First-principles data

HSE06 hybrid DFT predicts that Ni2GeO4 (space group Fd-3m) (at 7.5 GPa) has a lattice parameter a of 8.136 Å, a D_calc of 6.264 g cm⁻³, an average nearest-neighbor distance of 1.839 Å, a minimum first-shell coordination distance d_min of Ni of 2.035 Å, a maximum first-shell bond length around nickel of 2.035 Å and a relative volume change of -3.314 %. Measurements on Ni2GeO4 (spinel, Fd-3m) at ambient pressure find a = 8.221 Å.
HSE06 hybrid DFT predicts that MgHg2S3 (space group Cc) (uniaxial strain ε = +1.2% along [010]) has a lattice parameter a of 7.100 Å, a b-axis length of 12.51 Å, a lattice constant c of 7.123 Å, a D_calc of 5.794 g cm⁻³, an average nearest-neighbor distance of 2.492 Å and a minimum first-shell coordination distance d_min of S of 2.455 Å.
r2SCAN meta-GGA predicts that Sc4As2SbSe (space group P2/m) (+2.4% biaxial strain in the (001) plane) has a lattice parameter a of 7.004 Å, a b-axis length of 4.031 Å, a lattice constant c of 6.767 Å, a D_calc of 4.907 g cm⁻³, an average nearest-neighbor distance of 2.783 Å and a minimum first-shell coordination distance d_min of As of 2.747 Å.
HSE06 hybrid DFT gives chalcopyrite copper aluminum ditelluride (biaxially strained by -3% in the (001) plane) a lattice parameter a of 5.888 Å, a lattice constant c of 12.38 Å, a D_calc of 5.347 g cm⁻³, an average nearest-neighbor distance of 2.584 Å, a minimum first-shell coordination distance d_min of Al of 2.615 Å and a maximum first-shell bond length around aluminum of 2.615 Å. Measurements on unstrained CuAlTe2 (chalcopyrite, I-42d) find a = 5.96 Å (300 K) and a density of 5.5 g/cm³.
DFT (PBEsol) predicts that Ti2Cu3 (space group I4/mmm) (biaxially strained by -0.5% in the (001) plane) has a lattice parameter a of 3.075 Å, a lattice constant c of 14.10 Å, a D_calc of 7.134 g cm⁻³, an average nearest-neighbor distance of 2.568 Å, a minimum first-shell coordination distance d_min of Cu of 2.507 Å and a maximum first-shell bond length around copper of 3.075 Å. Experimentally, unstrained Ti2Cu3 (I4/mmm) has a = 3.13, c = 13.95 Å.
r2SCAN meta-GGA predicts that MnFe8Pt2Pd (space group Amm2) (remark: not the ground state) has a lattice parameter a of 3.959 Å, a b-axis length of 5.199 Å, a lattice constant c of 15.53 Å, a D_calc of 10.37 g cm⁻³ and an average nearest-neighbor distance of 2.558 Å.
r2SCAN meta-GGA gives Fr3RbCu4 (space group Pmmm) (biaxially strained by -1% in the (001) plane) a lattice parameter a of 4.267 Å, a b-axis length of 6.040 Å, a lattice constant c of 12.24 Å, a D_calc of 5.308 g cm⁻³, an average nearest-neighbor distance of 3.667 Å and a maximum first-shell bond length around copper of 4.404 Å.
HSE06 hybrid DFT gives InGaAl3Sb5 (space group R3m) (biaxially strained by -1.5% in the (0001) plane) a lattice parameter a of 4.348 Å, a lattice constant c of 54.44 Å, a D_calc of 4.886 g cm⁻³, an average nearest-neighbor distance of 2.669 Å, a minimum first-shell coordination distance d_min of In of 2.745 Å and a maximum first-shell bond length around indium of 2.817 Å.
r2SCAN meta-GGA predicts that YPt3Ge (space group P4mm) has a lattice parameter a of 4.036 Å, a lattice constant c of 5.718 Å, a D_calc of 13.31 g cm⁻³ and an average nearest-neighbor distance of 2.508 Å.
DFT (PBEsol) predicts that Sc2Al3BN6 (space group R3) has a lattice parameter a of 5.479 Å, a lattice constant c of 14.65 Å, a D_calc of 3.474 g cm⁻³, an average nearest-neighbor distance of 1.804 Å, a minimum first-shell coordination distance d_min of B of 1.587 Å and a maximum first-shell bond length around boron of 1.752 Å.
DFT (PBEsol) gives Ba2NbIrO6 (space group Fm-3m) a lattice parameter a of 8.068 Å, a D_calc of 8.294 g cm⁻³ and an average nearest-neighbor distance of 2.168 Å.
r²SCAN+D3(BJ) gives Ta2HfS2Se4 (space group P3m1) (at 3 GPa) a lattice parameter a of 3.432 Å, a lattice constant c of 18.82 Å, a D_calc of 7.964 g cm⁻³, an average nearest-neighbor distance of 2.563 Å, a minimum first-shell coordination distance d_min of Hf of 2.521 Å and a maximum first-shell bond length around hafnium of 2.525 Å.
r2SCAN meta-GGA gives SrMg2Ir4Si4 (space group I-42m) (at p = 2.5 GPa) a lattice parameter a of 6.947 Å, a lattice constant c of 8.033 Å, a D_calc of 8.716 g cm⁻³, an average nearest-neighbor distance of 2.448 Å, a minimum first-shell coordination distance d_min of Mg of 2.810 Å and a maximum first-shell bond length around magnesium of 2.919 Å.
r2SCAN meta-GGA predicts that HfMoCN (space group P3m1) has a lattice parameter a of 3.041 Å, a lattice constant c of 11.35 Å, a D_calc of 10.98 g cm⁻³ and an average nearest-neighbor distance of 2.223 Å.
r2SCAN meta-GGA predicts that Nb5Mo3 (space group P4/mmm) (uniaxial strain ε = -0.8% along [001]) has a lattice parameter a of 3.239 Å, a lattice constant c of 12.91 Å, a D_calc of 9.225 g cm⁻³, an average nearest-neighbor distance of 2.773 Å, a minimum first-shell coordination distance d_min of Nb of 2.764 Å and a maximum first-shell bond length around niobium of 3.299 Å.
DFT (PBEsol) predicts that TiWCo5RuAl4 (space group Pmmm) has a lattice parameter a of 2.926 Å, a b-axis length of 4.135 Å, a lattice constant c of 12.20 Å, a D_calc of 8.270 g cm⁻³ and an average nearest-neighbor distance of 2.484 Å.